Simulation summary

When Lu3Al (Pm-3m) is calculated with mBEEF, the atomic volume is 24.0 Å³/atom. We ran r²SCAN on Al2N3P3Si2Sr2 (P1) and found that its theoretical density is 3.438 g/cm³, its avg. NN distance rNN is 2.078 angstrom, its a-axis length is 5.608 angstrom, its cell length b is 6.249 angstrom, its length of lattice vector c is 6.359 angstrom and its mean interatomic distance between nitrogen and its 2 nearest neighbouring atoms is 1.820 angstrom. We ran PBEsol on O3Y2 (Pbcn) (at 10 GPa) (remark: without LO-TO splitting) and found that its highest optical phonon frequency at Γ is 608 cm⁻¹. Experimentally, O3Y2 (Ia-3) at ambient pressure has a highest zone-centre phonon of 592 cm⁻¹ (powder, Raman). We ran r²SCAN on AsAuSn (C2) and found that its atomic volume is 25.1 Å³/atom. We ran HSE06 on Ag4GaInZn2 (Cmmm) (+1.5% uniaxial strain along [001], other dimensions held) and found that its electronic density of states near the Fermi level (within about 0.2 eV) is 0.253 states/eV per atom. When HgMgS2 (R-3m) is calculated with r²SCAN, the hole effective mass mh* harmonically averaged over directions is 1.055 mₑ. We ran LDA on W2STeSe2 (Cm) and found that its hole effective mass mh* harmonically averaged over directions is 0.980 mₑ. When Al2AsGa2P3 (P3m1) is calculated with r2SCAN+rVV10, the formation energy from the elements is -0.59 eV per atom.